Computed values

When ClMoO4Sm (space group C2/m) is calculated with r2SCAN (remark: without LO-TO splitting), the top optical phonon is 965 cm-1.

When Ba2BiTaS6 (space group C2/m) is calculated with r2SCAN+rVV10 (remark: has imaginary modes; without LO-TO splitting), the top optical phonon is 415 cm-1.

Measurements on Cu3PS4 (Pmn21) find a highest zone-centre phonon of 539 cm⁻¹ (298 K, A' mode, IR and Raman). When Cu3PS4 (space group Pmn21) is calculated with r2SCAN (remark: without LO-TO splitting), the top optical phonon is 496 cm-1.

We ran r2SCAN+rVV10 on V2O4(SO4) (space group Pnma) (remark: has imaginary modes; without LO-TO splitting) and found that its top optical phonon is 1387 cm-1.

We ran r2SCAN on HSeY (space group P-6m2) (remark: without LO-TO splitting) and found that its top optical phonon is 1072 cm-1.

We ran r2SCAN on ZrNbO4 (space group C2/m) (remark: has imaginary modes; without LO-TO splitting) and found that its top optical phonon is 816 cm-1.

When AlFe2O7Sr2Y (space group Ima2) is calculated with r2SCAN+U (remark: without LO-TO splitting), the top optical phonon is 819 cm-1.

When Na2S (space group Pnma) is calculated with r2SCAN (remark: without LO-TO splitting), the top optical phonon is 261 cm-1.

When B9BaLiO15 (space group R3c) is calculated with r2SCAN (remark: without LO-TO splitting), the top optical phonon is 1542 cm-1.

When La2Ni3 (space group Cmce) is calculated with r2SCAN (remark: without LO-TO splitting), the top optical phonon is 232 cm-1.

When Rb2CoF4 (space group I4/mmm) is calculated with r2SCAN+U (remark: without LO-TO splitting), the top optical phonon is 392 cm-1.

We ran r2SCAN on high-temperature BaO3Si (remark: without LO-TO splitting) and found that its top optical phonon is 1037 cm-1.

We ran r2SCAN on SrCa(CO3)2 (space group Pmc21) (remark: without LO-TO splitting) and found that its top optical phonon is 1553 cm-1.

We ran r2SCAN+rVV10 on C2MnN2S2 (space group C2/m) (remark: without LO-TO splitting) and found that its top optical phonon is 2141 cm-1.

When TaMnIrAl (space group F-43m) is calculated with r2SCAN (remark: without LO-TO splitting), the top optical phonon is 319 cm-1.

When CuC3N3H4Cl (space group P-1) is calculated with r2SCAN+rVV10 (remark: without LO-TO splitting), the top optical phonon is 3259 cm-1.

We ran r2SCAN+rVV10 on beta-C2H2CaO4 (remark: without LO-TO splitting) and found that its top optical phonon is 2997 cm-1.

When As2Cu4Sr (space group R-3m) is calculated with r2SCAN (remark: has imaginary modes; without LO-TO splitting), the top optical phonon is 202 cm-1.

When AgBHg2Se4 (space group I-4) is calculated with r2SCAN+rVV10 (remark: without LO-TO splitting), the top optical phonon is 542 cm-1.

When HgHo2O4 (space group C2/m) is calculated with r2SCAN (remark: without LO-TO splitting), the top optical phonon is 681 cm-1.

When AlO4Ta (space group Pnc2) is calculated with r2SCAN (remark: without LO-TO splitting), the top optical phonon is 893 cm-1.

When Al6F34Na2Sr7 (space group C2/m) is calculated with r2SCAN (remark: without LO-TO splitting), the top optical phonon is 674 cm-1.

When MnO2 (lambda, delithiated spinel, Fd-3m) is measured, the highest zone-centre phonon is 640 cm⁻¹ (powder, ex situ Raman mapping). When MnO2 (space group P42/m) is calculated with r2SCAN+U (remark: without LO-TO splitting), the top optical phonon is 800 cm-1.

We ran r2SCAN+rVV10 on Ca3P2 (space group C2/m) (remark: without LO-TO splitting) and found that its top optical phonon is 342 cm-1.